{"formula": "Sn2GeSeTe2", "sg": "P21/m", "case": "(010) surface, 6.5 Å film", "xc": "HSE06@PBE", "CBM depth below vacuum [eV]": 3.90}
{"formula": "Ge2Si", "sg": "P3m1", "xc": "HSE06@PBE", "calculated direct band gap [eV]": 1.356}
{"formula": "hcp Ag", "sg": "P6₃/mmc, hexagonal", "case": "(0001) surface, 7.2 Å film", "experiment": "Ag (Fm-3m): work function 4.26 eV (pure bulk)", "xc": "r²SCAN", "work function φ [eV]": 4.57}
{"formula": "rock-salt GaTe", "sg": "Fm-3m, cubic", "case": "neutral missing Te atom, 32-atom cell", "xc": "GGA-PBEsol", "average outward movement of the atoms coordinating the defect site [Å]": 0.092, "displacement d_max of the most displaced host atom [Å]": 0.092}
{"formula": "TiZrPTe₂", "case": "neutral Te-on-P antisite (next to 4 Ti and 2 Zr) in a sheet, 20-atom cell", "xc": "GGA-PBE", "D(E) averaged from about 0.4 eV below to about 0.4 eV above E_F [states/eV per atom]": 0.501}
{"formula": "LiF", "sg": "I4/mmm", "case": "neutral F vacancy, under +0.5% of biaxial strain in the (001) plane, 32-atom cell", "xc": "GGA-PBE", "average outward movement of the atoms coordinating the defect site [Å]": 0.039, "displacement d_max of the most displaced host atom [Å]": 0.041}
{"formula": "Sr3CaHf2Sn2O12", "sg": "P-4", "xc": "GGA-PBEsol", "formation energy from the elements [eV atom⁻¹]": -2.93}
{"formula": "CaMgC₄", "sg": "Cm, monoclinic", "case": "neutral missing C atom (site 4 of 4), 24-atom cell, from the pure elements", "xc": "r²SCAN", "remark": "doubtful: it includes the strain energy of another functional's geometry", "formation enthalpy [eV]": 2.77}
{"formula": "BaPb₃", "sg": "R-3m, rhombohedral", "case": "(0001) surface, 22.6 Å film", "xc": "PBE+D3(BJ)", "remark": "doubtful: it includes the strain energy of another functional's geometry", "surface energy per unit area [J m⁻²]": 0.63}
{"formula": "B12Ge2C", "sg": "Cm", "xc": "MACE-MPA-0 (machine-learned potential)", "bulk modulus K [GPa]": 130}
{"formula": "Sn₂Ge₃Si₇", "sg": "P3m1, trigonal", "xc": "MACE-MPA-0 (machine-learned potential)", "Hill shear modulus [GPa]": 33.08, "modulus of elasticity (Hill average) [GPa]": 85.80, "stiffness matrix element C11 [GPa]": 118.1, "stiffness matrix element C12 [GPa]": 49.87, "stiffness matrix element C13 [GPa]": 41.95, "stiffness matrix element C33 [GPa]": 129.9}
{"formula": "2H-SnS₂", "experiment": "band gap 2.3 eV (hexagonal)", "xc": "HSE06@PBE", "calculated largest energy gap near the Fermi level [eV]": 2.153, "calculated occupied-unoccupied gap [eV]": 2.153}
{"formula": "SnGe3Si2N8", "sg": "Pm", "xc": "LAK", "remark": "doubtful: it includes the strain energy of another functional's geometry", "formation energy from the elements [eV atom⁻¹]": -0.40}
{"formula": "GeCrTe3", "case": "sheet", "xc": "HSE", "magnetization M [μB/atom]": 0.60}
{"formula": "BiSbS₃", "sg": "Cm, monoclinic", "xc": "r2SCAN+D3(BJ)", "hole effective mass (harmonic mean over directions) [m_0]": 2.067}
{"formula": "LaLu₃O₄Cl₄", "sg": "I4mm, tetragonal", "xc": "GGA-PBE", "nearest-neighbor distance averaged over all atoms [Å]": 2.494, "average bond length from Lu to its 4 closest atoms [Å]": 2.198}
{"formula": "3R-MoTe₂", "experiment": "MoTe2 (P63/mmc): volume 24.96 Å³/atom (diffraction)", "xc": "rVV10", "average volume per atom [Å^3/atom]": 26.7}
{"formula": "Cu₂MnGeS₄", "sg": "Pmn2₁, orthorhombic", "experiment": "band gap 1.9 eV", "xc": "HSEsol", "calculated bandgap energy [eV]": 1.77}
{"formula": "PbLi2Sn", "sg": "Fm-3m", "xc": "GGA-PBEsol", "average volume per atom [Å^3/atom]": 20.9}
{"formula": "Y₂ScIn₂N₅", "sg": "Immm, orthorhombic", "xc": "GGA-PBE", "average bond length from Y to its 6 closest atoms [Å]": 2.398}
{"formula": "B₅AlSb₆", "sg": "P3m1, trigonal", "case": "Sn-for-B substitution (site 3 of 5), 1 in 20", "xc": "revPBE+D3(BJ)", "remark": "doubtful", "D(E) averaged from about 0.4 eV below to about 0.4 eV above E_F [states/eV per atom]": 0.134}
{"formula": "ordered TiCl₁.₅I₁.₅", "sg": "Pm, monoclinic", "xc": "PBE+D3(BJ)", "a-axis length [Å]": 6.330, "length of lattice vector b [Å]": 5.939, "unit cell dimension c [Å]": 6.970, "density [g cm⁻³]": 4.117, "nearest-neighbor distance averaged over all atoms [Å]": 2.541, "angle β between the conventional lattice vectors a and c [degrees]": 116.2}
{"formula": "L12 NiPt3", "sg": "Pm-3m", "xc": "LDA", "remark": "not the ground state", "D(E) averaged from about 0.4 eV below to about 0.4 eV above E_F [states/eV per atom]": 1.527, "DOS spin polarization near E_F [%]": -27.63, "maximum spin magnetic moment on a single atom [μ_B]": 0.643}
{"formula": "ordered Ta₀.₂₅Nb₀.₇₅O₂", "sg": "Cmmm, orthorhombic", "case": "(010) surface, 3.5 Å film", "xc": "GGA-PBEsol", "calculated bandgap energy [eV]": 0.00}